First-principles data

C2IY3 (P-3m1), (11-20) surface plane, 7.5 Å film by DFT (PBE) => theoretical lowest direct band-gap energy E_dir 0.581 eV
2H-SiC (P63mc), (10-10) surface, 13.4 Å film, hydrogen-capped by HSE06@PBE => theoretical lowest direct band-gap energy E_dir 3.990 eV [experiment: bulk SiC (3C, F-43m): smallest direct gap 5.8 eV (X5v-X1c critical point transition, assigned with band calculation, reflectivity)]
FTeY (P4/nmm), (100) surface plane, 12.2 Å film by DFT (PBE) => theoretical lowest direct band-gap energy E_dir 0.941 eV
MgO2Zn (I41/amd) by HSE06@PBE => theoretical lowest direct band-gap energy E_dir 4.387 eV [experiment: MgO2Zn (alloy, P63mc): band gap 4.5 eV (film)]
In2Sb2SeTe5 (Cm) by HSE06@PBE => theoretical lowest direct band-gap energy E_dir 0.856 eV
θ-Al2O3 (C2/m), (100) surface, 11.6 Å film by WC => theoretical lowest direct band-gap energy E_dir 4.333 eV [experiment: bulk Al2O3 (α, R-3c): band gap 8.8 eV (direct)]
alpha-quartz silicon dioxide (P3221) by PBE+D3 => theoretical lowest direct band-gap energy E_dir 5.888 eV [experiment: SiO2 (P42/mnm): optical gap 8.75 eV (single crystal, 290 K, optical absorption threshold)]
wurtzite indium(III) nitride (P63mc), (10-10) surface plane, 9.3 Å film by hybrid DFT (HSE06) => theoretical lowest direct band-gap energy E_dir 0.990 eV [experiment: bulk InN (P63mc): band gap 0.7 eV (300 K, direct)]
β-trisilicon tetranitride, (0001) surface plane, 7.3 Å film by hybrid DFT (HSE06) => theoretical lowest direct band-gap energy E_dir 3.261 eV [experiment: bulk Si3N4 (c (cubic), Fd-3m): band gap 4.8 eV]
SnPbSTe (Cm) by hybrid DFT (HSE06) => theoretical lowest direct band-gap energy E_dir 0.707 eV
lanthanum yttriate (P3m1), (11-20) surface plane, 3.8 Å film by DFT (PBE) => theoretical lowest direct band-gap energy E_dir 3.119 eV
InN3ScY (Imm2) by hybrid DFT (HSE06) => theoretical lowest direct band-gap energy E_dir 2.742 eV
AlGa2Sb3 (I-4m2) by HSE06@PBE => theoretical lowest direct band-gap energy E_dir 0.947 eV
Mg2SSe (P3m1), (11-20) surface plane, 10.4 Å film by HSE06@PBE => theoretical lowest direct band-gap energy E_dir 3.928 eV
GeSnTe2 (Cm), (010) surface plane, 8.6 Å film by HSE03 => theoretical lowest direct band-gap energy E_dir 0.829 eV
In3GaSe3S (Pm), sheet, 2 layers by HSE06@PBE => theoretical lowest direct band-gap energy E_dir 1.812 eV
zinc-blende CdTe (F-43m), (110) surface, 11.7 Å film by revPBE => theoretical lowest direct band-gap energy E_dir 1.387 eV [experiment: bulk CdTe (cubic, F-43m): band gap 1.45 eV]
rh-indium sesquioxide, (0001) surface plane, 9.7 Å film by HSE06@PBE => theoretical lowest direct band-gap energy E_dir 2.809 eV [experiment: bulk In2O3 (bixbyite, Ia-3): band gap 2.9 eV (direct)]
Mg2STe (Cm), (010) surface, 8.7 Å film by PW91 => theoretical lowest direct band-gap energy E_dir 2.353 eV
6H-lead diiodide, 2D sheet, 1 layer by HSE06@PBE => theoretical lowest direct band-gap energy E_dir 3.589 eV [experiment: PbI2 (R-3m): band gap 2.98 eV (film, 1 layer, scanning tunnelling spectroscopy)]
As2GaLiNa2 (Cmce) by DFT (PBE) => theoretical lowest direct band-gap energy E_dir 0.674 eV
NaCl-type barium monoselenide, (110) surface plane, 18.9 Å film by HSE06@PBE => theoretical lowest direct band-gap energy E_dir 2.525 eV [experiment: bulk BaSe (NaCl structure, Fm-3m): smallest direct gap 3.66 eV (2 K, at X)]
HgO6TeW (P-421m) by HSE06@PBE => theoretical lowest direct band-gap energy E_dir 3.958 eV
Na2CoGaO4 (C2/m) by hybrid DFT (HSE06) => theoretical lowest direct band-gap energy E_dir 4.446 eV